First-principles data

Crystal; Space group; Functional; Remark; Bulk modulus [GPa]; lab value
tetragonal CuAl3P2Se2; P-4m2; DFT (PBEsol); -; 79; -
tetragonal BaBe2PAs; I4mm; SevenNet-0 (machine-learned potential); doubtful: it relaxed to a cell whose proportions differ from the given one's by over 8%; 62; -
tetragonal HfTaO4; I41md; PET-OMat-S (machine-learned potential); -; 227; -
tetragonal Cd3Ir2Ag; P4/mmm; DFT (PBEsol); -; 149; -
ZrN; P63/mmc; DFT (PBEsol); -; 265; ZrN (Fm-3m): bulk modulus 216 GPa (single crystal, from measured single-crystal elastic constants)
hexagonal Li2Ca2SbBi; P-6m2; optB88-vdW; -; 36; -
hexagonal Zr3CuAl3Sn2; P-62m; DFT (PBEsol); -; 113; -
tetragonal LaAuN; P4/nmm; HISS; -; 119; -